Relaxed structures from a DFT study of Mg on C's site in SiC (F-43m); neutral, Mg relaxed off the site, like an interstitial beside a vacancy

They can include metastable forms, forms that only their symmetry keeps from distorting, and reference structures, such as a clean host or a free molecule. Many lattices were held, and may come from another functional.

A supercell with the defect (31 C, 1 Mg and 32 Si atoms), relaxed in r2SCAN:
64
Lattice="0 8.7081 0 -8.7081 0 0 0 0 8.7081" pbc="T T T"
Si -2.131 6.58 0.021
Si -8.426 0.285 0.284
C -3.259 1.078 1.077
C -5.464 3.247 1.05
C -1.198 3.349 1.058
C -7.633 5.452 1.077
C -3.259 5.451 1.079
C -5.362 7.512 1.058
C -1.036 7.674 1.128
Mg -6.826 1.885 1.885
Si -0.352 2.148 2.147
Si -6.563 8.359 2.148
Si -4.301 2.163 2.162
Si -6.548 4.41 2.162
Si -2.215 4.389 2.177
Si -4.321 6.495 2.177
Si -0.034 6.521 2.189
Si -2.189 8.677 2.189
C -5.464 1.051 3.246
C -7.66 3.247 3.246
C -1.198 1.059 3.348
C -3.28 3.265 3.265
C -5.446 5.43 3.265
C -1.112 5.434 3.274
C -7.652 7.512 3.348
C -3.276 7.599 3.274
Si -6.548 2.163 4.409
Si -2.215 2.177 4.389
Si -4.359 4.351 4.351
Si -0.024 4.359 4.358
Si -6.533 6.495 4.389
Si -2.175 6.536 4.374
Si -4.352 8.687 4.358
Si -0.015 8.696 4.365
C -5.446 3.265 5.43
C -1.112 3.275 5.434
C -3.269 5.442 5.441
C -5.436 7.599 5.434
C -7.633 1.078 5.451
C -3.259 1.079 5.451
C -7.632 5.451 5.451
C -1.084 7.626 5.468
Si -4.321 2.177 6.495
Si -0.034 2.189 6.521
Si -6.533 4.389 6.495
Si -2.175 4.375 6.536
Si -4.336 6.536 6.536
Si -6.521 8.677 6.521
Si -2.131 0.021 6.58
Si -8.689 6.58 6.58
C -5.362 1.059 7.512
C -7.652 3.349 7.512
C -3.276 3.275 7.598
C -5.436 5.434 7.598
C -1.084 5.469 7.626
C -3.242 7.626 7.626
C -1.036 1.129 7.674
C -7.582 7.674 7.674
Si -6.563 2.148 8.358
Si -2.19 2.189 8.677
Si -4.352 4.359 8.687
Si -0.015 4.365 8.696
Si -6.521 6.521 8.677
Si -4.345 8.696 8.696

A supercell with the defect (107 C, 1 Mg and 108 Si atoms), relaxed in r2SCAN:
216
Lattice="0 13.0622 0 -13.0622 0 0 0 0 13.0622" pbc="T T T"
Si -4.345 0.004 0.004
Si -13.058 8.717 0.004
Si -4.339 8.723 0.002
Si -2.122 10.94 0.029
Si -12.792 0.27 0.27
C -9.819 3.243 1.048
C -7.608 1.073 1.073
C -3.266 1.095 1.095
C -5.446 3.266 1.085
C -1.208 3.365 1.062
C -7.627 5.436 1.078
C -11.99 5.454 1.073
C -3.301 5.476 1.085
C -9.796 7.616 1.085
C -5.439 7.624 1.085
C -1.094 7.624 1.087
C -11.967 9.797 1.095
C -7.587 9.761 1.085
C -3.247 9.815 1.092
C -9.697 11.854 1.062
C -5.438 11.969 1.087
C -1.03 12.032 1.14
Mg -11.197 1.865 1.866
Si -8.655 2.158 2.158
Si -4.358 2.179 2.179
Si -0.366 2.161 2.161
Si -10.904 4.408 2.158
Si -6.532 4.356 2.168
Si -2.234 4.406 2.182
Si -8.706 6.53 2.168
Si -4.37 6.544 2.177
Si -0.014 6.541 2.176
Si -10.883 8.705 2.179
Si -6.518 8.692 2.177
Si -2.185 8.707 2.181
Si -8.656 10.828 2.182
Si -4.355 10.877 2.181
Si -0.022 10.865 2.195
Si -10.901 12.696 2.161
Si -6.522 13.048 2.176
Si -2.198 13.041 2.195
C -9.819 1.048 3.243
C -12.014 3.243 3.243
C -5.446 1.085 3.266
C -7.624 3.259 3.26
C -3.285 3.276 3.276
C -9.803 5.438 3.26
C -5.454 5.443 3.264
C -1.103 5.452 3.267
C -11.978 7.616 3.266
C -7.619 7.609 3.264
C -3.275 7.618 3.269
C -9.786 9.778 3.276
C -5.444 9.787 3.269
C -1.103 9.775 3.28
C -7.61 11.959 3.267
C -3.287 11.959 3.28
C -1.208 1.062 3.366
C -12.001 11.854 3.366
Si -8.715 4.347 4.347
Si -0.028 4.349 4.349
Si -8.713 13.034 4.349
Si -10.904 2.158 4.407
Si -6.532 2.168 4.356
Si -2.234 2.182 4.406
Si -4.369 4.359 4.359
Si -10.894 6.53 4.356
Si -6.535 6.527 4.354
Si -2.187 6.538 4.362
Si -8.703 8.693 4.359
Si -4.356 8.706 4.361
Si -0.006 8.699 4.365
Si -10.88 10.828 4.406
Si -6.524 10.875 4.362
Si -2.187 10.875 4.361
Si -0.02 13.042 4.368
Si -4.363 13.057 4.365
C -7.627 1.078 5.436
C -9.803 3.259 5.438
C -5.454 3.264 5.443
C -11.984 5.436 5.436
C -7.627 5.435 5.435
C -3.275 5.445 5.445
C -9.798 7.609 5.443
C -5.447 7.616 5.444
C -7.617 9.787 5.445
C -11.99 1.073 5.454
C -3.301 1.085 5.476
C -1.103 3.267 5.452
C -1.096 7.619 5.452
C -11.977 9.761 5.476
C -3.27 9.792 5.454
C -9.795 11.959 5.452
C -5.443 11.966 5.452
C -1.101 11.962 5.457
Si -8.706 2.168 6.53
Si -4.37 2.177 6.544
Si -0.014 2.176 6.54
Si -10.894 4.356 6.53
Si -6.535 4.355 6.527
Si -2.187 4.362 6.538
Si -8.708 6.527 6.527
Si -4.357 6.535 6.535
Si -0.006 6.535 6.535
Si -10.885 8.692 6.544
Si -6.527 8.706 6.535
Si -2.178 8.713 6.543
Si -8.7 10.875 6.538
Si -4.35 10.884 6.543
Si -0.003 10.876 6.543
Si -10.886 13.048 6.54
Si -6.528 13.056 6.535
Si -2.186 13.06 6.543
C -9.796 1.085 7.616
C -5.439 1.084 7.624
C -1.094 1.087 7.625
C -11.978 3.266 7.616
C -7.619 3.264 7.609
C -3.275 3.269 7.619
C -9.798 5.443 7.609
C -5.447 5.444 7.616
C -1.096 5.451 7.619
C -11.978 7.624 7.624
C -7.618 7.616 7.616
C -3.267 7.624 7.625
C -9.793 9.787 7.619
C -5.438 9.795 7.625
C -1.09 9.802 7.635
C -11.975 11.969 7.625
C -7.611 11.966 7.619
C -3.261 11.972 7.635
Si -13.058 0.004 8.717
Si -4.339 0.002 8.723
Si -10.883 2.179 8.704
Si -6.518 2.177 8.692
Si -2.185 2.182 8.707
Si -8.703 4.359 8.693
Si -4.356 4.361 8.706
Si -0.006 4.365 8.699
Si -10.885 6.544 8.692
Si -6.527 6.535 8.705
Si -2.178 6.543 8.712
Si -13.06 8.723 8.723
Si -8.701 8.706 8.706
Si -4.346 8.716 8.716
Si -10.881 10.877 8.707
Si -6.519 10.884 8.712
Si -2.164 10.898 8.732
Si -8.697 13.057 8.699
C -11.967 1.095 9.797
C -7.587 1.085 9.761
C -3.247 1.092 9.816
C -9.786 3.276 9.778
C -5.444 3.269 9.787
C -1.103 3.28 9.775
C -7.617 5.445 9.787
C -11.977 5.476 9.761
C -3.27 5.453 9.792
C -9.793 7.618 9.787
C -5.438 7.624 9.795
C -1.09 7.635 9.802
C -11.97 9.815 9.816
C -7.609 9.792 9.792
C -3.256 9.807 9.807
C -9.782 11.959 9.775
C -5.427 11.972 9.802
C -1.071 11.992 9.823
Si -8.656 2.182 10.828
Si -10.88 4.406 10.828
Si -2.122 0.029 10.94
Si -4.355 2.182 10.877
Si -0.022 2.196 10.864
Si -6.524 4.362 10.875
Si -2.187 4.361 10.875
Si -8.7 6.538 10.875
Si -4.35 6.543 10.884
Si -0.003 6.543 10.876
Si -10.881 8.707 10.877
Si -6.519 8.713 10.884
Si -2.164 8.732 10.898
Si -13.033 10.94 10.94
Si -8.701 10.875 10.875
Si -4.33 10.898 10.898
Si -10.867 13.041 10.864
Si -6.519 13.06 10.876
C -9.697 1.062 11.854
C -12.001 3.365 11.854
C -5.438 1.087 11.969
C -1.03 1.14 12.032
C -7.61 3.267 11.959
C -3.287 3.28 11.959
C -9.795 5.452 11.959
C -5.443 5.451 11.966
C -1.101 5.456 11.962
C -11.975 7.624 11.969
C -7.611 7.619 11.966
C -3.261 7.635 11.972
C -9.782 9.775 11.959
C -5.427 9.802 11.972
C -1.071 9.823 11.992
C -11.923 12.032 12.032
C -7.606 11.962 11.962
C -3.239 11.992 11.992
Si -10.901 2.161 12.696
Si -6.522 2.176 13.048
Si -2.198 2.196 13.04
Si -8.713 4.349 13.034
Si -0.02 4.368 13.042
Si -10.886 6.541 13.048
Si -10.867 10.865 13.04
Si -8.694 13.042 13.042
Si -4.363 4.365 13.056
Si -6.528 6.535 13.056
Si -2.186 6.543 13.059
Si -8.697 8.699 13.056
Si -6.519 10.876 13.059

A supercell with the defect (31 C, 1 Mg and 32 Si atoms), relaxed in HSE06 with r2SCAN's correction to the forces for the k-mesh:
64
Lattice="0 8.6873 0 -8.6873 0 0 0 0 8.6873" pbc="T T T"
Si -2.125 6.566 0.025
Si -8.415 0.276 0.278
C -5.455 3.236 1.049
C -3.252 1.075 1.081
C -1.198 3.343 1.061
C -7.616 5.44 1.081
C -3.253 5.438 1.081
C -5.349 7.494 1.061
C -1.032 7.66 1.128
Mg -6.817 1.874 1.879
Si -0.354 2.147 2.148
Si -6.545 8.337 2.149
Si -4.294 2.158 2.16
Si -6.533 4.398 2.16
Si -2.211 4.381 2.176
Si -4.31 6.481 2.176
Si -0.032 6.508 2.187
Si -2.183 8.659 2.187
C -5.456 1.044 3.241
C -7.647 3.235 3.24
C -1.198 1.055 3.348
C -3.276 3.256 3.262
C -5.435 5.416 3.262
C -1.111 5.422 3.272
C -7.636 7.494 3.348
C -3.27 7.58 3.272
Si -4.349 4.343 4.345
Si -6.533 2.158 4.399
Si -2.211 2.174 4.383
Si -0.023 4.349 4.351
Si -6.517 6.481 4.383
Si -2.169 6.523 4.368
Si -4.342 8.668 4.351
Si -0.014 8.677 4.358
C -7.616 1.076 5.445
C -3.253 1.075 5.443
C -5.435 3.256 5.421
C -1.111 3.266 5.427
C -7.616 5.438 5.443
C -3.263 5.429 5.434
C -5.425 7.58 5.427
C -1.083 7.608 5.461
Si -4.31 2.174 6.482
Si -0.032 2.185 6.51
Si -6.517 4.381 6.482
Si -2.169 4.366 6.524
Si -4.325 6.523 6.524
Si -6.506 8.659 6.51
Si -2.125 0.024 6.568
Si -8.668 6.566 6.568
C -5.348 1.055 7.499
C -7.636 3.343 7.499
C -3.27 3.266 7.586
C -5.425 5.422 7.586
C -1.083 5.456 7.613
C -3.235 7.608 7.613
C -1.032 1.122 7.665
C -7.57 7.66 7.665
Si -6.542 2.149 8.338
Si -2.183 2.185 8.661
Si -4.342 4.35 8.669
Si -0.014 4.357 8.679
Si -6.506 6.509 8.661
Si -4.335 8.677 8.679

A supercell with the defect (31 C, 1 Mg and 32 Si atoms), relaxed in PBEsol with r2SCAN's correction to the forces for the k-mesh:
64
Lattice="0 8.7165 0 -8.7165 0 0 0 0 8.7165" pbc="T T T"
Si -2.133 6.587 0.025
Si -8.462 0.259 0.261
C -3.262 1.079 1.084
C -5.473 3.248 1.053
C -1.203 3.356 1.062
C -7.642 5.459 1.084
C -3.264 5.457 1.082
C -5.365 7.518 1.062
C -1.034 7.686 1.126
Mg -6.84 1.88 1.887
Si -4.308 2.166 2.167
Si -0.358 2.162 2.163
Si -6.554 4.413 2.167
Si -2.219 4.397 2.184
Si -4.324 6.502 2.184
Si -0.032 6.531 2.193
Si -6.558 8.363 2.163
Si -2.19 8.689 2.193
C -5.472 1.048 3.254
C -7.672 3.248 3.254
C -3.285 3.268 3.273
C -5.453 5.435 3.273
C -1.114 5.441 3.282
C -3.279 7.606 3.282
C -1.201 1.057 3.361
C -7.664 7.52 3.361
Si -6.554 2.166 4.416
Si -2.218 2.183 4.398
Si -4.363 4.358 4.359
Si -0.023 4.365 4.367
Si -6.538 6.503 4.398
Si -2.175 6.545 4.382
Si -4.356 8.698 4.367
Si -0.015 8.706 4.373
C -5.453 3.268 5.44
C -1.115 3.277 5.446
C -5.443 7.606 5.446
C -7.642 1.079 5.464
C -3.264 1.079 5.463
C -3.274 5.447 5.452
C -7.642 5.456 5.462
C -1.088 7.633 5.48
Si -4.326 2.183 6.504
Si -0.033 2.192 6.531
Si -6.538 4.395 6.504
Si -2.176 4.381 6.546
Si -4.34 6.545 6.547
Si -6.529 8.688 6.531
Si -2.134 0.023 6.588
Si -8.698 6.586 6.588
C -5.366 1.056 7.524
C -7.664 3.354 7.524
C -3.281 3.277 7.611
C -5.444 5.44 7.611
C -1.087 5.474 7.639
C -3.247 7.633 7.639
C -1.036 1.122 7.691
C -7.599 7.685 7.691
Si -6.556 2.165 8.367
Si -2.191 2.192 8.69
Si -4.357 4.364 8.699
Si -0.014 4.371 8.708
Si -6.529 6.53 8.69
Si -4.35 8.707 8.708
